MgCdSi2As4 (#82), under uniaxial strain of -2.4% in the [110] direction
functional: PET-MAD-S 1.6 (machine-learned potential)
average volume per atom: 23.5 Å^3/atom

ZrNbMoN3 (#164)
functional: MS-PBEl
average volume per atom: 10.9 Å^3/atom

Rb2CuAuC4 (#47)
functional: MS1
average volume per atom: 27.0 Å^3/atom

C3IN (P21/m)
functional: r2SCAN+rVV10+SOC
remark: doubtful: it relaxed to a cell whose proportions differ from the given one's by over 8%
average volume per atom: 20.6 Å^3/atom

Hf2ZrS3Se3 (P3m1), at 0.5 GPa
functional: HSE06+D3
average volume per atom: 23.8 Å^3/atom

Pt4AlGa3Ge4 (#215)
functional: HSE06
average volume per atom: 17.6 Å^3/atom

hexagonal VSi2, +2% biaxial strain parallel to (11-20)
functional: MS0
average volume per atom: 13.0 Å^3/atom
experimental value: unstrained VSi2 (P6422): volume 12.82 Å³/atom (diffraction)

In2Sc3P4N (#8)
functional: r²SCAN
average volume per atom: 18.9 Å^3/atom

MoPtNi2 (I-4m2)
functional: HSE06
average volume per atom: 12.7 Å^3/atom

HfTiSi (#129), under uniaxial strain of +1.6% in the [110] direction
functional: PBEsol
average volume per atom: 16.9 Å^3/atom

YScTe (#129)
functional: r²SCAN
average volume per atom: 25.1 Å^3/atom

Li12Sb3As (#221)
functional: PBEsol
average volume per atom: 16.3 Å^3/atom

Pt7Cu (#225)
functional: HISS
average volume per atom: 14.6 Å^3/atom
experimental value: volume 14.77 Å³/atom (diffraction)

Zr2AgAuZn2 (#38)
functional: r²SCAN
average volume per atom: 17.7 Å^3/atom

CaZn3SeTe3 (#160), -1.6% biaxial strain parallel to (0001)
functional: PBEsol
average volume per atom: 28.9 Å^3/atom

CsNaS (R-3m)
functional: HSE06
average volume per atom: 35.5 Å^3/atom
experimental value: CsNaS (P4/nmm): volume 30.43 Å³/atom (diffraction)

In2GaTe3 (P-3m1)
functional: PBEsol
average volume per atom: 27.6 Å^3/atom

KGeO6I (#149), under uniaxial strain of +1.2% in the [1-100] direction
functional: optB88-vdW
average volume per atom: 15.5 Å^3/atom

Ga2PAs (Cm)
functional: HSEsol
average volume per atom: 21.1 Å^3/atom

Ga2Al3O8 (#12), +2% biaxial strain parallel to (010)
functional: HSE06
average volume per atom: 10.0 Å^3/atom

BaPdO3 (#12)
functional: PBEsol
average volume per atom: 14.6 Å^3/atom

SrY3Zn2 (#123)
functional: PBEsol
average volume per atom: 27.3 Å^3/atom

BaAg3Sn (#42)
functional: HSE06
average volume per atom: 26.7 Å^3/atom

TiNi2 (Fd-3m)
functional: EAM (force field)
average volume per atom: 12.9 Å^3/atom

K2CdSnS4 (#5), under uniaxial strain of +1.6% in the [010] direction
functional: PBEsol
average volume per atom: 28.1 Å^3/atom

PbCd5S6 (#146)
functional: PBEsol+D3(BJ)
average volume per atom: 25.6 Å^3/atom

Ni4MgIn5Sn2 (#111)
functional: r²SCAN
average volume per atom: 19.4 Å^3/atom

HfZrTiN3 (#187)
functional: r2SCAN+SOC
average volume per atom: 11.1 Å^3/atom

GaAl3As3Sb (#8), -0.5% biaxial strain parallel to (100)
functional: HSE06
average volume per atom: 24.2 Å^3/atom

AgAlTe2 (P42/m)
functional: TPSS
average volume per atom: 38.1 Å^3/atom
experimental value: AgAlTe2 (I-42d): volume 29.31 Å³/atom (diffraction)

NbWTiC3 (#8)
functional: r²SCAN
average volume per atom: 11.0 Å^3/atom

MgAu5Al (#123)
functional: r2SCAN+SOC
average volume per atom: 17.6 Å^3/atom